Compound; Space group; Case; Functional; Remark; Result; experimental value
Li₂GaPTe; -; (110) surface slab, with a thickness of about 10 Å, orientation given in the ordered crystal's own axes; PBE; -; work function 4.58 eV; -
InAlGaSbAs2; C2; -; r²SCAN; -; "density 5.020 g/cm³; mean distance to the nearest neighbour 2.541 Å; lattice constant a 5.963 Å; lattice constant b 17.97 Å; lattice constant c 5.965 Å; β of the conventional cell 90.34 °"; -
Ga₆P₂AsSb₃; Pm; point defect As_P⁰ (site 1 of 2), 24-site supercell, all Δμ = 0 relative to the elemental phases; LDA; doubtful: it includes the strain energy of another functional's geometry; formation energy 0.00 eV; -
Sn2SSe2Te; Pm; sheet, 2 layers; rev-vdW-DF2; -; density of states within about 0.2 eV of the Fermi level 0.170 states/eV per atom; -
auricupride (AuCu₃); -; (111) facet, 8.7 Å thick film; PBE+D3(BJ); doubtful; density of states within about 0.2 eV of the Fermi level 0.212 states/eV per atom; -
rutile (TiO₂); -; (100) facet, 11.6 Å thick film; r2SCAN+rVV10; -; ionization potential 8.03 eV; TiO2 (P42/mnm): ionisation energy 8.2 eV ((110) face)
GeSn₂N₄; P2₁/m; (010) facet, 8.3 Å thick film; HSE06; -; ionization potential 6.28 eV; -
LiGaO₂; P4/mmm; (110) facet, 6.4 Å thick film; RPBE+D3; -; electron affinity 4.92 eV; -
Ta₃NbCr₂N₆; P3; -; SevenNet-0 (machine-learned potential); -; volume 10.9 Å³/atom; -
WMo; Cmmm; (100) facet, 6.3 Å thick film; PBEsol; -; density of states within about 0.2 eV of the Fermi level 1.315 states/eV per atom; -
hcp Zr; -; point defect Nᵢ⁰, cell size N_atoms = 36; LDA; -; density of states within about 0.4 eV of the Fermi level 1.075 states/eV per atom; -
SnGeSi₁₄; Cm; -; r²SCAN; doubtful; electron effective mass 0.26 m_e; -